Simulation summary

[LDA] rhombohedral antimony triselenide, two-dimensional (2D) nanosheet, thickness of 2 layers: ionization energy = 5.29 eV; vs experiment: Sb2Se3 (orthorhombic, Pbnm setting, Pnma): ionisation energy 5.13 eV ((100) face, XPS valence band edge and secondary electron cut-off)
[r²SCAN] orthorhombic AlSc4N5(010) slab (space group #71), 8.9 Å thick: ionization energy = 3.78 eV
[GGA-PBE] monoclinic Al2GaIn2As5(010) slab (space group #8), 6.3 Å thick: ionization energy = 5.13 eV
[PBE0@PBE] tetragonal LaSi2NbO8(100) slab (space group #119), 7.0 Å thick: ionization energy = 8.71 eV
[r2SCAN+D3(BJ)-ATM] zirconium orthosilicate, slab model of the (001) surface, about 13 Å thick, with selenium in place of the outermost oxygen: ionization energy = 4.99 eV
[LDA] trigonal ZnHg2S2Se(11-20) slab (space group #156), 6.2 Å thick: ionization energy = 5.92 eV
[GGA-PBE] monoclinic aluminium niobate(100) slab, 17.5 Å thick: ionization energy = 7.59 eV
[LDA] CsGaSe3 (space group P21/c), (010) surface, 12.8 Å film: ionization energy = 4.53 eV
[GGA-PBE] I-Cu2WS4 (space group I-42m), sheet, 3 layers: ionization energy = 5.70 eV
[GGA-PBEsol] rutile-type zirconium dioxide(100) slab, 9.8 Å thick: ionization energy = 7.57 eV
[HSE06@PBE] Sb2Se2Te, neutral vacancy on the Se sublattice (V_Se) (6-fold site) in a sheet, -1.5% in-plane biaxial strain, 35-atom supercell (remark: doubtful): ionization energy = 5.07 eV
[HSE06@PBE] Ge2PBr (space group Pmn21), sheet, 1 layer: ionization energy = 5.72 eV
[GGA-PBE] chalcopyrite CuGaSe2 (space group I-42d), (110) surface, 6.0 Å film: ionization energy = 5.33 eV
[HSE06@PBE] monoclinic HZO(001) slab (space group #4), 10.4 Å thick: ionization energy = 5.77 eV
[HSE06] rhombohedral GeBi2Te4 (space group #160), two-dimensional (2D) nanosheet, 1 ML (remark: doubtful): ionization energy = 5.59 eV
[GGA-PBE] InGaNAs (space group R3m), (11-20) surface, 3.7 Å film: ionization energy = 5.19 eV